First-principles data

optB88-vdW predicts that Rb2Zn2AsP [P-6m2, #187] (superlattice period 1 + 1) has a calculated band gap of 0.34 eV. PBEsol gives OsAl2 [Pnma, #62] a density of states within about 0.4 eV of the Fermi level of 0.365 states/eV per atom. r2SCAN gives AuCu2 [Cmcm, #63] a density of states within about 0.4 eV of the Fermi level of 0.273 states/eV per atom. PBEsol gives Y2CuAgO4 [P-3m1, #164] (superlattice period 2 + 2) a volume of 15.6 Å³/atom. r2SCAN gives InBiSe2 [R-3m] a density of 6.968 g/cm³, a mean distance to the nearest neighbour of 3.026 Å, a lattice constant a of 4.281 Å, a lattice constant c of 21.71 Å and a mean distance from Se to its 6 nearest neighbours of 3.064 Å. PET-OMAD-S+D3(BJ) (machine-learned potential) gives CaZnBiH [P3m1] a shear modulus (Hill average) of 26.86 GPa, a Young's modulus (Hill average) of 68.40 GPa, an elastic constant C11 of 102.2 GPa, an elastic constant C12 of 41.72 GPa, an elastic constant C13 of 30.81 GPa and an elastic constant C33 of 60.75 GPa. r2SCAN predicts that scandium monoselenide [P63/mmc, #194] has a lattice constant a of 3.826 Å, a lattice constant c of 12.92 Å, a density of 5.024 g/cm³, a mean distance to the nearest neighbour of 2.709 Å and a mean distance from Sc to its 6 nearest neighbours of 2.738 Å. rSCAN predicts that ReSTe [F-43m, #216] (remark: doubtful: it includes the strain energy of another functional's geometry) has a formation energy of -0.45 eV/atom. BLYP predicts that ZnIn2GeAs2P2 [Fmm2, #42] (superlattice period 1 + 1) has a calculated band gap of 0.23 eV. HSE06 gives MgCdScN [P2/m, #10] (superlattice period 1 + 1) a density of states within about 0.4 eV of the Fermi level of 0.359 states/eV per atom. PBEsol gives wolframite-type manganese molybdate a volume of 10.9 Å³/atom. As measured, MnMoO4 (C2/m) has a volume of 14.23 Å³/atom (diffraction). LDA predicts that Zr4CuAs [P4/mcc, #124] (remark: doubtful: it includes the strain energy of another functional's geometry) has a formation energy of -0.50 eV/atom. PET-OMat-S (machine-learned potential) predicts that LaYNi2Au [Pmma, #51] (superlattice period 2 + 2) has a bulk modulus of 79 GPa. PBEsol predicts that Bi2TaVO8 [P2/c] (2 + 2 superlattice) has a volume of 14.9 Å³/atom. PBEsol predicts that TaPd5 [C2/m, #12] has a volume of 14.8 Å³/atom. r2SCAN predicts that Cu2CrSbTe4 [R-3m] (1 + 1 superlattice) has a formation energy of 0.00 eV/atom.